Relaxed structures from a DFT study of C on O's site in BaTiO3 (P4mm)

They can include metastable forms and reference structures, such as a clean host or a free molecule. Learned potentials proposed many of the starting structures, and made any amorphous part.

A periodic cell (Ba12CO35Ti12, charge +6), relaxed in DD-RSH-CAM with forces of up to 0.18 eV/Å left:
60
Lattice="-3.972 -7.944 -4.1134 3.972 -7.944 4.1134 -7.944 3.972 4.1134" pbc="T T T"
Ti -6.071 -5.922 -2.255
O -1.967 -11.935 -1.979
Ti -2.234 -10.174 -1.971
O -4.025 -9.943 -1.976
O -4.066 -5.938 -1.958
O -1.995 -3.932 -1.954
Ti -2.282 -5.697 -1.928
Ba -8.075 -3.972 -0.373
Ba -0.017 -11.935 0.022
O -1.961 -9.867 -0.026
Ba -4.027 -7.954 -0.009
O -1.98 -6.032 -0.011
Ba -4.089 -3.873 -0.029
Ba -0.028 -3.926 0.018
O -2.012 -13.91 0.095
O -2.008 -1.957 0.13
O -6.02 -5.991 0.22
O -6.021 -1.971 0.221
Ba -0.078 -7.917 0.474
O -9.855 -5.785 0.464
Ti -5.985 -9.967 1.769
Ti -1.982 -9.908 1.893
Ti -1.983 -5.825 1.95
Ti -2.046 -1.845 1.902
O -2.081 -11.973 2.026
O -4.135 -9.941 1.998
Ti -5.781 -6.162 1.958
O -2.082 -4.035 2.033
Ti -5.805 -1.771 1.969
O -0.143 -9.993 2.093
O -2.091 -8.089 2.089
O -6.087 -7.968 2.116
O 1.982 -7.943 2.119
O -3.998 -6.041 2.074
O -0.138 -5.92 2.118
O -5.846 -3.99 2.13
O -4.005 -1.912 2.089
O -6.096 0.012 2.123
O -2.02 -0.011 2.073
O -7.706 -5.1 2.178
C -7.117 -3.98 2.15
O -7.686 -2.853 2.175
Ba -4.01 -8.048 4.034
Ba -0.02 -7.919 4.011
O -2.082 -5.988 4.137
Ba -3.983 -3.957 4.065
Ba -0.069 -4.023 4.065
O -2.071 -1.969 4.142
Ba -4.017 0.089 4.059
O -5.972 -5.971 4.267
O -5.97 -1.97 4.257
O -5.886 -10.128 4.643
Ti -2.049 -5.929 5.889
Ti -5.86 -5.919 6.049
O -0.111 -6.016 6.118
O -2.084 -4.007 6.092
Ti -5.843 -2.031 6.054
O -4.005 -5.961 6.212
O -4.016 -2 6.22
Ba -3.961 -3.954 8.181

A periodic cell (Ba12CO35Ti12, charge +5, atomic moments summing to 0.8 μB), relaxed in r2SCAN with forces of up to 0.20 eV/Å left:
60
Lattice="-3.972 -7.944 -4.1134 3.972 -7.944 4.1134 -7.944 3.972 4.1134" pbc="T T T"
C -2.865 -8.935 -2.421
Ti -6.253 -5.884 -2.066
O -3.902 -9.65 -1.999
O -5.921 -7.859 -1.958
O -2.632 -7.704 -2.042
O -8.067 -5.916 -1.951
O -2.032 -3.979 -1.989
Ti -1.604 -10.3 -1.658
Ba -4.014 -11.861 -0.003
Ba -7.93 -7.899 0.003
Ba -0.002 -7.912 0.013
O -2.033 -5.924 -0.003
Ba -7.965 -3.905 -0.014
Ba -3.967 -3.858 0.014
O -1.922 -9.977 0.13
O -5.955 -9.89 0.071
O -5.916 -5.93 0.077
O -5.96 -1.92 0.085
O -1.975 -1.877 0.141
O -2.001 -13.851 0.229
Ba -4.024 -7.916 0.189
O -10.136 -5.509 0.644
Ti -6.006 -9.853 1.915
Ti -5.855 -5.819 1.949
Ti -1.956 -5.797 1.908
O -0.024 -5.934 2.025
O -1.927 -3.916 2.05
Ti -9.709 -1.828 2.037
Ti -5.921 -1.838 1.961
Ti -2.092 -1.796 1.958
O -3.935 -9.967 2.102
Ti -2.012 -9.855 2.117
O 0.037 -9.921 2.11
O -5.952 -7.985 2.119
O -1.972 -7.984 2.072
O -3.943 -5.91 2.078
O 1.944 -4.066 2.091
O -5.938 -3.947 2.078
O -7.926 -2.004 2.097
O -3.971 -1.895 2.081
O -5.985 0.042 2.112
O -1.896 -11.977 2.183
O -7.821 -5.96 2.151
Ba -3.99 -7.885 4.025
Ba -0.02 -7.861 4.026
Ba -3.98 -3.898 4.02
O -2.007 -5.904 4.105
O -5.983 -1.932 4.124
Ba -7.935 0.155 4.12
Ba -7.854 -8.031 4.201
O -5.95 -5.942 4.206
O -6.01 -9.919 4.325
Ti -2.117 -5.847 5.899
Ti -6.001 -2.008 5.939
Ti -6.025 -5.898 6.017
O -6.016 -3.933 6.108
O -4.004 -1.943 6.129
O -3.981 -5.938 6.201
O -2.025 -3.986 6.193
Ba -4.164 -3.805 7.94
